Simulation summary

## Ca3NbVO8 (Cm)
CHGNet 0.3.0 (machine-learned potential) results
V/N: 14.7 Å3/atom

## orthorhombic Li2BeGe (Imm2)
DFT (PBEsol) results
V/N: 12.3 Å3/atom

## Ti2PdPt (C2/m)
PET-OMAD-S (machine-learned potential) results
V/N: 15.0 Å3/atom

## ZrTi3W2Si4 (Amm2)
r2SCAN meta-GGA results
V/N: 15.3 Å3/atom

## monoclinic Hf2WAl2Ga (C2/m)
MACE-MPA-0 (machine-learned potential) results
V/N: 17.1 Å3/atom

## monoclinic Ir2Ni8Zn (C2/m)
DFT (PBEsol) results
V/N: 11.3 Å3/atom

## YbB12 (Fm-3m)
r2SCAN meta-GGA results
V/N: 8.0 Å3/atom
experiment: volume 7.99 Å³/atom (293 K, diffraction)

## trigonal MnPd2O6 (P-31m)
rVV10 results
V/N: 11.4 Å3/atom

## tetragonal CaLa5 (P4/mmm)
MACE-MPA-0 (machine-learned potential) results
V/N: 37.7 Å3/atom

## Pt5NiGeSi2 (Amm2)
DFT (PBEsol) results
V/N: 14.3 Å3/atom

## Ag2SiTe3 (Cm)
r²SCAN+D3(BJ) results
V/N: 29.9 Å3/atom

## Zn2Al7 (P-31m)
DFT (PBEsol) results
V/N: 15.8 Å3/atom

## trigonal SnAg2InBi (P3m1)
DFT (PBEsol) results
V/N: 24.6 Å3/atom

## monoclinic Fe6Ga (C2/m)
PET-OMat-S (machine-learned potential) results
V/N: 11.7 Å3/atom

## monoclinic Sc3Au2Al4 (C2/m)
r2SCAN meta-GGA results
V/N: 18.4 Å3/atom

## KCN6O2 (P-1)
DFT (PBEsol) results
V/N: 13.2 Å3/atom

## monoclinic Y2Co2Sn (P2/m)
PET-OMat-S (machine-learned potential) results
V/N: 20.4 Å3/atom

## Pd3Cu4 (Fmmm)
SevenNet-0 (machine-learned potential) results
V/N: 13.5 Å3/atom

## monoclinic Cu5AgSn2Sb2 (Pm)
DFT (PBEsol) results
V/N: 17.3 Å3/atom

## monoclinic Hg2V2O7 (C2/m)
r2SCAN meta-GGA results
V/N: 14.8 Å3/atom
experiment: Hg2V2O7 (Pnma): volume 12.73 Å³/atom (diffraction)

## tetragonal Cu2InGa5P4S4 (I-42m)
PET-OMAD-S (machine-learned potential) results
V/N: 19.8 Å3/atom

## tetragonal Ta3Pd2 (I4/mmm)
EAM (force field) results
V/N: 17.3 Å3/atom

## orthorhombic CsRbPdH2 (Cmcm)
N12 results
V/N: 25.5 Å3/atom

## In3GaAl4N6P2 (Cm)
DFT (PBEsol) results
V/N: 14.4 Å3/atom